Simulation summary

K$_{2}$Mg$_{3}$H$_{8}$ (C2/m)
functional: DFT-r2SCAN
E$_{f}$: -0.30 eV per atom

Sr$_{2}$Cu$_{3}$In (Fmmm)
functional: DFT-r2SCAN
E$_{f}$: -0.12 eV per atom

Ba3OSe2 (C2/c)
functional: r²SCAN+rVV10
E$_{f}$: -2.47 eV per atom

YRh$_{6}$Sb$_{4}$ (P$\bar{6}$m2)
functional: DFT-r2SCAN
E$_{f}$: -0.64 eV per atom

Ni$_{2}$CuZn$_{9}$ (P$\bar{1}$)
functional: DFT-r2SCAN
E$_{f}$: -0.10 eV per atom

Zr2S (P63/mmc)
functional: DFT-r2SCAN
E$_{f}$: -1.23 eV per atom

ScIn$_{8}$ (I4/mmm)
functional: DFT-r2SCAN
E$_{f}$: -0.09 eV per atom

La$_{2}$PdAu$_{3}$Ge$_{4}$ (P4mm)
functional: DFT-r2SCAN
E$_{f}$: -0.72 eV per atom

CaCuO2 (P21/c)
functional: DFT-r2SCAN
E$_{f}$: -1.99 eV per atom

Ra$_{4}$Cu$_{2}$O$_{4}$IBr (P2/m)
functional: r²SCAN+rVV10
E$_{f}$: -2.10 eV per atom

Y$_{3}$RuAl$_{3}$ (C2/m)
functional: DFT-r2SCAN
E$_{f}$: -0.51 eV per atom

π-SnS (P213)
functional: r²SCAN+rVV10
E$_{f}$: -0.52 eV per atom
lab value: SnS (Pnma): formation enthalpy = -100 kJ/mol, or -0.52 eV per atom

Fe$_{3}$Ni (R$\bar{3}$m)
functional: DFT-r2SCAN
E$_{f}$: -0.05 eV per atom

LaMnSi (P4/nmm)
functional: DFT-r2SCAN
E$_{f}$: -0.61 eV per atom

PtCuZn$_{3}$ (C2/c)
functional: DFT-r2SCAN
E$_{f}$: -0.33 eV per atom

MgRu$_{2}$Al$_{2}$ (P4/mbm)
functional: DFT-r2SCAN
E$_{f}$: -0.49 eV per atom

RbKOs$_{2}$O$_{8}$ (I$\bar{4}$m2)
functional: DFT-r2SCAN
E$_{f}$: -1.36 eV per atom

Lu$_{2}$PbAt$_{2}$ (P$\bar{3}$m1)
functional: r²SCAN+rVV10
E$_{f}$: -0.94 eV per atom

Pb$_{4}$(BO$_{3}$)$_{2}$(SO$_{4}$) (P2$_{1}$/c)
functional: DFT-r2SCAN
E$_{f}$: -1.80 eV per atom

SrLa$_{2}$Sn$_{2}$ (P4/mbm)
functional: DFT-r2SCAN
E$_{f}$: -0.77 eV per atom

TiNbCu (P2$_{1}$/m)
functional: DFT-r2SCAN
E$_{f}$: -0.02 eV per atom

LaNi$_{2}$Sn$_{2}$ (I4/mmm)
functional: DFT-r2SCAN
E$_{f}$: -0.53 eV per atom

Ba$_{2}$SrSb$_{2}$ (P2$_{1}$/c)
functional: r²SCAN+rVV10
E$_{f}$: -1.24 eV per atom

SrMg$_{4}$Si$_{3}$ (P4/mmm)
functional: DFT-r2SCAN
E$_{f}$: -0.32 eV per atom

borohydride sodalite (Na$_{4}$Al$_{3}$Si$_{3}$O$_{12}$(BH$_{4}$))
functional: DFT-r2SCAN
E$_{f}$: -2.42 eV per atom

AcAl$_{2}$AmO$_{6}$ (P4$_{2}$/ncm)
functional: DFT-r2SCAN
E$_{f}$: -3.43 eV per atom

Cs$_{2}$HfBr$_{4}$Cl$_{2}$ (C2/m)
functional: r²SCAN+rVV10
E$_{f}$: -2.07 eV per atom

Li$_{7}$CrN$_{4}$ (P4$_{2}$/nmc)
functional: DFT-r2SCAN
E$_{f}$: -0.73 eV per atom

Am$_{2}$Se$_{2}$S (Cmcm)
functional: r²SCAN+rVV10
E$_{f}$: -1.88 eV per atom

KNaMoO4 (P21/m)
functional: DFT-r2SCAN
E$_{f}$: -2.20 eV per atom

Sc2RhGa (P4/mmm)
functional: DFT-r2SCAN
E$_{f}$: -0.83 eV per atom

monoclinic SrTeS3 (P2_1/m)
functional: r²SCAN+rVV10
E$_{f}$: -0.93 eV per atom